According to DFT (LDA), FeCd₂Ag (P4/mmm) has a magnetization M of 0.6 Bohr magnetons per atom.

According to PBEsol+SOC, MnFePdGa (F-43m) has a magnetization M of 1.0 Bohr magnetons per atom.

According to DFT-HSE06, ScZrCoZn (P4mm) has a magnetization M of 0.2 Bohr magnetons per atom.

According to r2SCAN+SOC, CaMn₂P₂ (P3̄m1) (uniaxial strain ∥ [0001]: -0.75%) has a magnetization M of 1.2 Bohr magnetons per atom.

At the DFT-HSE06 level, hcp Co (remark: doubtful: it relaxed to a cell whose proportions differ from the given one's by over 8%) shows a magnetization M of 2.1 Bohr magnetons per atom. Measurements on it find a saturation moment per atom of 1.72 μB (bulk).

At the optB86b-vdW level, Fe2Ni2Al (R-3m) shows a magnetization M of 1.1 Bohr magnetons per atom.

According to DFT-r2SCAN, Li₃UO₄ (I4/mmm) (uniaxial strain ∥ [100]: +2%) has a magnetization M of 0.1 Bohr magnetons per atom.

According to DFT (LDA), BaMnSnSb (Cmcm) (remark: doubtful: the result may owe much to the strain of another method's geometry) has a magnetization M of 0.9 Bohr magnetons per atom.

At the DFT-HSE06 level, PtNi₂ (Cmcm) shows a magnetization M of 0.7 Bohr magnetons per atom.

According to PBEsol+SOC, MnCo2Sn (Fm-3m) (-1.5% biaxial strain in the (001) plane) has a magnetization M of 1.3 Bohr magnetons per atom. In experiments on unstrained MnCo2Sn (Fm-3m), the saturation moment per atom is 1.27 μB (saturation magnetisation).

According to HISS, inverse Heusler Mn2RuSn (F-43m) (-1% biaxial strain in the (111) plane) has a magnetization M of 2.1 Bohr magnetons per atom.

According to DFT-PBEsol, MnFeB₂ (Amm2) has a magnetization M of 0.8 Bohr magnetons per atom. As measured, MnFeB2 (alloy, Pnma) has a saturation moment per atom of 0.6816 μB (magnetometry).

According to optB86b-vdW+U, GdPt₅Al₂ (I4/mmm) has a magnetization M of 0.9 Bohr magnetons per atom.

According to DFT-HSE06, Heusler Co₂MnGa ((111)-plane biaxial strain: -1%) has a magnetization M of 1.9 Bohr magnetons per atom. In the lab, unstrained Co2MnGa (cubic Heusler, Fm-3m) shows a saturation moment per atom of 1.01 μB.

According to AM05, Mn₂FeCoNi₈ (Fmmm) (remark: not the ground state) has a magnetization M of 1.2 Bohr magnetons per atom.

At the vdW-DF-cx level, NbAgCo₃Ni (R3m) ((0001) in-plane biaxial strain of +1.5%, no out-of-plane cell relaxation) shows a magnetization M of 0.5 Bohr magnetons per atom.

At the DFT-PBEsol level, CuSnF6 (P-1) shows a magnetization M of 0.1 Bohr magnetons per atom.

According to MS0, Pt₃Ni₂Ag (P4/mmm) has a magnetization M of 0.5 Bohr magnetons per atom.

At the SCAN+rVV10 level, MnAl (Pm3̄m) ((111)-plane biaxial strain: +2%) shows a magnetization M of 1.7 Bohr magnetons per atom.

According to HISS, Fe₆SnGe (P4/mmm) has a magnetization M of 2.2 Bohr magnetons per atom.

According to TM, Co₂GaGe (Fm3̄m) ((001)-plane biaxial strain: +1.5%) has a magnetization M of 0.3 Bohr magnetons per atom.

At the DFT-HSE06 level, GdGeO (C2/m) shows a magnetization M of 0.0 Bohr magnetons per atom.

According to OFR2, inverse Heusler Ti₂CoGa has a magnetization M of 0.5 Bohr magnetons per atom.

At the DFT-PBEsol level, cubic double perovskite Sr₂MnWO₆ (Fm3̄m) shows a magnetization M of 0.1 Bohr magnetons per atom.